Calculated properties

| Compound | Symmetry | experiment | Functional | Remark | Result |
|---|---|---|---|---|---|
| AgGaAl2As2Te2 | P-4m2, #115 | - | hybrid DFT (HSE06) | - | calculated least direct gap 1.51 eV; calculated band gap with spin-orbit coupling 1.37 eV; density 4.96 g/cm³; energy above competing phases 34 meV/atom |
| wurtzite-derived zinc antimony nitride | - | Zn2SbN3 (alloy, P63mc): band gap = 1.55 eV (film, 4.25 K, near-band-edge photoluminescence) | hybrid DFT (HSE06) | - | calculated least direct gap 1.51 eV |
| Na2BeSiO4 | P21/c | - | hybrid DFT (HSE06) | - | calculated least direct gap 6.66 eV |
| Ag2CdGeTe4 | I-4, #82 | - | hybrid DFT (HSE06) | - | calculated least direct gap 0.82 eV |
| α-copper(I) gallium oxide | - | band gap = 2.55 eV (powder, optical absorption), density = 6.034 g/cm³ (X-ray); CuGaO2 (Pna21): optical gap = 1.47 eV (at an unstated temperature, by diffuse reflectance, on a powder) | r2SCANh | - | calculated least direct gap 3.35 eV; calculated band gap with spin-orbit coupling 2.18 eV; density 6.34 g/cm³; energy above competing phases -20 meV/atom |
| Ga4GeSb2Se | I-42m, #121 | - | hybrid DFT (HSE06) | - | calculated least direct gap 0.66 eV |
| NaSmTe2 | R-3m, #166 | - | hybrid DFT (HSE06) | 4f levels left out | calculated least direct gap 2.86 eV |
| CuGa3P2Se2 | P-4m2, #115 | - | hybrid DFT (HSE06) | - | calculated least direct gap 1.57 eV |
| TlFeMo2O8 | P-3, #147 | - | r2SCAN+U | - | calculated least direct gap 2.94 eV |
| Sr3Sc4O9 | R3, #146 | - | hybrid DFT (HSE06) | - | calculated least direct gap 5.11 eV |
| CaAs2O6 | P42/mnm, #136 | - | DFT (r2SCAN) | - | calculated least direct gap 0.50 eV |
| Cu2MgSiTe4 | I-42m | - | hybrid DFT (HSE06) | - | calculated least direct gap 1.67 eV; density 5.11 g/cm³; energy above competing phases -2 meV/atom |
| ScGaO3 | P63cm, #185 | - | hybrid DFT (HSE06) | - | calculated least direct gap 5.11 eV |
| rubidium sulphide (Rb2S) | Pnma, #62 | - | hybrid DFT (HSE06) | - | calculated least direct gap 3.09 eV |
| ordered Mg0.75Cd0.25O | Cm, #8 | - | hybrid DFT (HSE06) | - | calculated least direct gap 3.39 eV |
| Ga2Ge2O7 | C2/c, #15 | - | hybrid DFT (HSE06) | - | calculated least direct gap 4.73 eV; density 4.92 g/cm³; energy above competing phases 14 meV/atom |
| tricalcium tungstate (Ca3WO6) | P21/c, #14 | band gap = 3.6 eV (powder, diffuse reflectance) | hybrid DFT (HSE06) | - | calculated least direct gap 4.90 eV; calculated band gap with spin-orbit coupling 4.65 eV |
| SrMg2UN4 | I4/mmm | - | DFT (r2SCAN) | - | calculated least direct gap 1.41 eV |
| SrLaZnRuO6 | Pc | - | hybrid DFT (HSE06) | - | calculated least direct gap 2.79 eV; calculated band gap with spin-orbit coupling 2.73 eV |
| zinc-blende aluminium phosphide | - | smallest direct gap = 3.6 eV (298 K) | hybrid DFT (HSE06) | - | calculated least direct gap 4.17 eV |
| Ba2LuNbO6 | Fm-3m | - | hybrid DFT (HSE06) | - | calculated least direct gap 4.53 eV |
| CaBi2O6 | P-31m, #162 | - | hybrid DFT (HSE06) | - | calculated least direct gap 3.08 eV; calculated band gap with spin-orbit coupling 2.86 eV; density 6.96 g/cm³; energy above competing phases 36 meV/atom |
| ordered CuGa0.5Al0.5S2 | I-4, #82 | - | hybrid DFT (HSE06) | - | calculated least direct gap 2.61 eV |
| Ba4Zr3O10 | I4/mmm | - | hybrid DFT (HSE06) | - | calculated least direct gap 4.90 eV; calculated band gap with spin-orbit coupling 4.71 eV; density 6.16 g/cm³; energy above competing phases 0 meV/atom |
| dolomite-type MgSn(BO3)2 | - | - | HSE06+D3 | - | calculated least direct gap 6.17 eV; density 4.61 g/cm³; energy above competing phases -18 meV/atom |
| Nd3AlO6 | Cmc21, #36 | - | hybrid DFT (HSE06) | 4f levels left out | calculated least direct gap 5.82 eV; calculated band gap with spin-orbit coupling 5.72 eV |
| bromine mononitrate (NO3Br) | P212121, #19 | - | HSE06+D3 | - | calculated least direct gap 3.97 eV; density 2.81 g/cm³; energy above competing phases 41 meV/atom |
| Mg2NbN3 | C2/c | - | hybrid DFT (HSE06) | - | calculated least direct gap 3.02 eV |
| MgPt3O6 | Cmmm, #65 | - | hybrid DFT (HSE06) | - | calculated least direct gap 1.37 eV; calculated band gap with spin-orbit coupling 1.23 eV |
| X1-lanthanum monosilicate | - | optical gap = 4.94 eV (undoped, indirect Tauc plot, diffuse reflectance) | hybrid DFT (HSE06) | - | calculated least direct gap 6.30 eV; calculated band gap with spin-orbit coupling 6.22 eV |
| YGaTeO6 | P-31c | - | hybrid DFT (HSE06) | - | calculated least direct gap 5.38 eV |
| Ca5Ta4O15 | P-3c1, #165 | - | r2SCANh | - | calculated least direct gap 4.75 eV; calculated band gap with spin-orbit coupling 4.63 eV; density 6.42 g/cm³; energy above competing phases 60 meV/atom |